Computed values

Na2Pt3P (R-3m) was studied in r2SCAN meta-GGA, where its calculated E_g equals 0.00 eV.

Within HSE06 hybrid DFT, KBa7Sr7Gd(O2)16 (P1) is found to have a calculated E_g of 4.61 eV.

NaCuSe (P63/mmc) was studied in DD-r²SCANH with spin-orbit coupling, where its calculated E_g equals 1.26 eV.

Within HSE06 hybrid DFT, CuSO3F (C2/m) is found to have a calculated E_g of 3.22 eV.

Within r²SCAN+rVV10, KY2CuSe4 (Cmcm) is found to have a calculated E_g of 1.05 eV.

Rb2BaCr2O8 (R-3m) was studied in HSE06 hybrid DFT, where its calculated E_g equals 4.46 eV.

Within HSE06 hybrid DFT, Ge5Te2 (P-3m1) is found to have a calculated E_g of 0.00 eV.

Within HSE06 hybrid DFT, MoTeO6 (R-3) is found to have a calculated E_g of 2.88 eV.

Mg12O11(O2) (Cmme) was studied in HSE06 hybrid DFT, where its calculated E_g equals 4.69 eV.

Within r2SCAN meta-GGA, Tm3Bi13O24 (P1) (remark: 4f levels left out) is found to have a calculated E_g of 2.76 eV.

KPd2As2 (Pnma) was studied in r2SCAN meta-GGA, where its calculated E_g equals 0.00 eV.

La23TcO24(SO)(O2)11 (Pm) was studied in HSE06 hybrid DFT, where its calculated E_g equals 2.54 eV.

Within HSE06 hybrid DFT, Zn19SnTe20 (I-4) is found to have a calculated E_g of 1.38 eV.

Zr2CI2 (P-3m1) was studied in HSE06 hybrid DFT, where its calculated E_g equals 0.00 eV.

PbSiC2 (Pna21) was studied in HSE06 hybrid DFT, where its calculated E_g equals 2.40 eV.

MgHgIn4Se8 (R3m) was studied in HSE06 hybrid DFT, where its calculated E_g equals 0.55 eV.

Li2Bi2GaO5(OH)5 (P1) was studied in r²SCAN+D4, where its calculated E_g equals 2.09 eV.

Within HSE06 hybrid DFT, Cu3In3Al2As2Se6 (I-43m) is found to have a calculated E_g of 1.38 eV.

InAs2O6 (P63) was studied in HSE06 hybrid DFT, where its calculated E_g equals 4.03 eV.

Within HSE06 hybrid DFT, Ca20Si8O33(CO3)3 (P1) is found to have a calculated E_g of 4.99 eV.

Within HSE06 hybrid DFT, CaCu2SnS4 (P3121) is found to have a calculated E_g of 1.79 eV.

MgZnO2 (Pbam) was studied in HSE06 hybrid DFT, where its calculated E_g equals 3.74 eV. When MgZnO2 (alloy, P63mc) is measured, the band gap is 4.5 eV (film).

Within DD-RSH-CAM with spin-orbit coupling, LiInO2 (R-3m) is found to have a calculated E_g of 5.36 eV. As measured, LiInO2 (tetragonal, I41/amd) has a band gap of 4.0 eV (powder, UV-vis diffuse reflectance).

orthorhombic PrAlO3 was studied in r2SCAN meta-GGA (remark: 4f levels left out), where its calculated E_g equals 4.06 eV.

Bi2Mg15Te12 (R-3) was studied in HSE06 hybrid DFT, where its calculated E_g equals 2.42 eV.

Within HSE06 hybrid DFT, KLiBa2Th4N3F13 (Cmmm) is found to have a calculated E_g of 4.63 eV.

Within G0W0 from HSE06 with spin-orbit coupling, Cd2GaAlAs2S2 (P21) (start: HSE06) is found to have a calculated E_g of 2.36 eV.

Within HSE06 hybrid DFT, Hf2(CN2)N2 (P-3m1) is found to have a calculated E_g of 3.54 eV.

Within HSE06 hybrid DFT, Gd12CuIn3O24 (R-3) is found to have a calculated E_g of 2.84 eV.

Within DD-RSH-CAM with spin-orbit coupling, Ca2MgTe3 (C2/m) is found to have a calculated E_g of 2.56 eV.

CaMgAsI (R-3m) was studied in HSE06 hybrid DFT, where its calculated E_g equals 2.51 eV.

Cs2ScCuP2 (P-4m2) was studied in HSE06 hybrid DFT, where its calculated E_g equals 1.76 eV.